First-principles data

Au5Zn in P-62m; DFT (LDA); density of states within about 0.2 eV of the Fermi level 0.276 states/eV per atom
hexagonal U3RuRh2Sn3 in P-6, +1.5% biaxial strain in the (0001) plane, other dimensions held; DFT (r2SCAN) (remark: doubtful); density of states within about 0.2 eV of the Fermi level 0.902 states/eV per atom; spin polarisation near the Fermi level 55.79 %; largest spin moment on one atom 2.175 μB; energy relative to the unstrained cell 7.532 meV/atom; mean in-plane stress, positive in tension 3.704 GPa
tetragonal Lu2PBi in P4/nmm; r2SCAN+SOC; density of states within about 0.2 eV of the Fermi level 0.150 states/eV per atom
tetragonal MgRh4CoGa2 in P4/mmm, +3.6% shear strain between [001] and [110]; HISS; density of states within about 0.2 eV of the Fermi level 0.240 states/eV per atom; spin polarisation near the Fermi level -2.35 %; largest spin moment on one atom 2.536 μB
orthorhombic Ti5In in Cmmm, +0.75% uniaxial strain along [010]; AM05; density of states within about 0.2 eV of the Fermi level 1.379 states/eV per atom
LaPbBi2 in P4/mmm; hybrid DFT (HSE06) (remark: doubtful); density of states within about 0.2 eV of the Fermi level 0.462 states/eV per atom; mean Fermi velocity 8.887 10⁵ m/s
tetragonal Co2B in I4/mcm, +1% uniaxial strain along [110], other dimensions held; DFT (r2SCAN); density of states within about 0.2 eV of the Fermi level 0.580 states/eV per atom; spin polarisation near the Fermi level -65.81 %; largest spin moment on one atom 1.477 μB; vs experiment: unstrained Co2B (tetragonal CuAl2-type, I4/mcm): ordered moment 0.8 μB (for Co)
orthorhombic Co2Pt in Cmcm; DFT (PBEsol); density of states within about 0.2 eV of the Fermi level 0.762 states/eV per atom; spin polarisation near the Fermi level -60.91 %; largest spin moment on one atom 1.750 μB; magnetocrystalline anisotropy (positive for an easy axis) 0.540 meV/atom; magnetocrystalline anisotropy per volume (positive for an easy axis) 7.154 MJ/m³; orbital moment of the most magnetic element 0.052 μB
rhombohedral La2InTe in R-3m; SCAN+rVV10; density of states within about 0.2 eV of the Fermi level 0.524 states/eV per atom; mean Fermi velocity 4.406 10⁵ m/s; energy relative to the Cmcm structure 89.74 meV/atom
Pt7Ni in Fm-3m, -3% uniaxial strain along [111], other dimensions held; DFT (r2SCAN); density of states within about 0.2 eV of the Fermi level 1.395 states/eV per atom; spin polarisation near the Fermi level -29.74 %; largest spin moment on one atom 1.087 μB
monoclinic InGa2AlP2N2 in P2, +2% uniaxial strain along [010]; DFT (PBEsol); density of states within about 0.2 eV of the Fermi level 0.101 states/eV per atom; energy relative to the unstrained cell 1.791 meV/atom; uniaxial stress, positive in tension 1.780 GPa
rhombohedral BaZn2Si in R3m; HSEsol; density of states within about 0.2 eV of the Fermi level 0.327 states/eV per atom; mean Fermi velocity 4.431 10⁵ m/s